YScAg2Ge2 (P3m1) | DFT-PBEsol | DOS within ~0.2 eV of E_F 0.198 states/eV per atom | VRH shear modulus G 51.78 GPa | polycrystalline Young's modulus (Hill) 131.8 GPa | elastic tensor component C11 180.7 GPa | elastic tensor component C12 90.98 GPa | elastic tensor component C13 51.89 GPa
WCo (Pmma, orthorhombic), +1.5% biaxial strain parallel to (001) | DFT-HSE06 | min. optical phonon freq. at Γ (imag. as negative) 45.38 1/cm
In2Al2PSb2As (Pmm2, orthorhombic) | r2SCAN+D4 | cell volume per atom 27.7 Å³/atom
Zr3N2 (R-3m, rhombohedral), under 3 GPa | DFT-r2SCAN | volumetric change -1.489 %
ZrZnGa2 (P4/mmm, tetragonal) | MACE-MPA-0 (machine-learned potential) | enthalpy of formation -0.51 eV atom⁻¹
MgRh5 (P-62m, hexagonal), +2% biaxial (0001) strain at constant perpendicular cell length | MACE-MPA-0 (machine-learned potential) | min. optical phonon freq. at Γ (imag. as negative) 83.89 1/cm
Ag2BaSrSb2 (P-4m2, tetragonal) | DFT-PBEsol (remark: without LO-TO splitting) | highest-frequency Γ mode without LO–TO splitting 161 1/cm
Ba2ScVO6 (Fm-3m, cubic) | DFT (LDA) | enthalpy of formation -3.32 eV atom⁻¹
LiNbOsSi (F-43m, cubic) | MACE-MPA-0+D3(BJ) (machine-learned potential) | VRH shear modulus G 85.78 GPa | polycrystalline Young's modulus (Hill) 231.2 GPa | elastic tensor component C11 317.4 GPa | elastic tensor component C12 220.6 GPa | elastic tensor component C44 125.8 GPa | ν (Hill average) 0.348
PbGe3O8 (Cmmm, orthorhombic) | DFT (LDA) | min. optical phonon freq. at Γ (imag. as negative) 91.24 1/cm
rhombohedral BaTiO3 (R3m) | DFT-HSE06 | calculated smallest valence-to-conduction band gap at the same k-point 4.130 eV [experimental value: BaTiO3 (P4mm): smallest direct gap 3.05 eV (298 K, optical absorption)]
Tl2O (thallium(I) oxide) (P-3m1, trigonal), with the lattice vectors of Cs2O | DFT-HSE06 | calculated smallest valence-to-conduction band gap at the same k-point 1.031 eV
ZrTa2Rh9 (P-3m1, trigonal) | DFT-PBEsol | DOS within ~0.4 eV of E_F 0.682 states/eV per atom
AlPdGa (P-6m2) | DFT-r2SCAN | calculated VBM–CBM gap 0.00 eV
CsBiS2 (R-3m, rhombohedral) | DFT (LDA) | calculated VBM–CBM gap 1.17 eV [experimental value: CsBiS2 (β, CsSbS2 type, P21/c): band gap 1.43 eV]
CsAgPtF6 (P312) | r2SCAN+D3(BJ)-ATM | calculated VBM–CBM gap 2.75 eV
Cs2MoF5 (P4/mmm, tetragonal), -1.5% biaxial strain parallel to (001) | DFT-PBEsol (remark: not the ground state) | cell volume per atom 21.8 Å³/atom
B3PAsSb (Cm, monoclinic) | DFT-r2SCAN (remark: without LO-TO splitting) | highest-frequency Γ mode without LO–TO splitting 763 1/cm
zinc blende ZnS (F-43m, cubic), +4.5% shear deformation between [110] and [001] | DFT (LDA) | E_strain 5.556 meV per atom | shear component of the stress tensor 2.143 GPa
Ga7NAs6 (R3m, rhombohedral) | PBE0 | calculated VBM–CBM gap 0.19 eV
hcp cadmium, under 6 GPa | DFT-PBEsol (remark: doubtful: the k-mesh, or the interpolation on it, may be too coarse) | min. optical phonon freq. at Γ (imag. as negative) 61.25 1/cm | phonon-induced electrical resistivity parallel to the basal plane at room temperature 7.359 micro-ohm cm | phonon-limited electrical resistivity ρ_c at room temperature 4.343 micro-ohm cm | electron-phonon coupling parameter 0.362 | electron mean free path at room temperature 18.99 nm [experimental value: Cd (P63/mmc) at ambient pressure: resistivity 7.79 μΩ cm (single crystal, along c, at normal temperature); Cd (hcp, P63/mmc) at ambient pressure: electron–phonon coupling constant 0.38; Cd (hexagonal, P63/mmc) at ambient pressure: resistivity 6.8 μΩ cm (single crystal, in the basal plane, 293 K)]
Pt4S3O (I-42m, tetragonal) | DFT-PBEsol | cell volume per atom 16.7 Å³/atom
Pb4S2SeTe (I-4m2, tetragonal), under 1.5 GPa | HISS | calculated smallest valence-to-conduction band gap at the same k-point 0.478 eV
MgY2ZrN4 (I-42m, tetragonal) | mBEEF | harmonic mean of the directional hole effective masses 1.534 m_0
Nb2W2VC5 (P3m1, trigonal) | PET-OMat-S (machine-learned potential) | min. optical phonon freq. at Γ (imag. as negative) 75.99 1/cm
Sc2TeSe3 (P1) | DFT-PBEsol | min. optical phonon freq. at Γ (imag. as negative) 48.78 1/cm
Zn2Ag2Al (I4/mmm) | DFT-PBEsol | elastic tensor component C33 128.9 GPa | elastic tensor component C44 20.54 GPa | ħω_p (directional average) 8.718 eV | intraband plasma frequency ω_p (E ∥ ab) 9.088 eV | free-carrier plasma energy in the c direction 7.927 eV | direction-averaged ρλ 8.396 10⁻¹⁶ Ω m²
SiH3Cl (monochlorosilane) (Cmc2_1, orthorhombic), under 4 GPa | HSE06+BSE | binding energy E_b of the lowest-energy direct exciton 0.856 eV | lowest bright exciton energy 5.763 eV | refractive index n at 589 nm with electron-hole interaction 1.907
MgZnSn (P6_3mc, hexagonal) | DFT (LDA) | enthalpy of formation -0.06 eV atom⁻¹
Cu5Al (F-43m, cubic) | DFT-r2SCAN | calculated VBM–CBM gap 0.00 eV
body-centered cubic molybdenum | MS-PBEl | cell volume per atom 15.6 Å³/atom [experimental value: volume 15.58 Å³/atom (diffraction)]
CdMg4O5 (I-4m2, tetragonal), +4.5% shear deformation between [001] and [100] | DFT (LDA) | E_strain 4.601 meV per atom | shear component of the stress tensor 2.640 GPa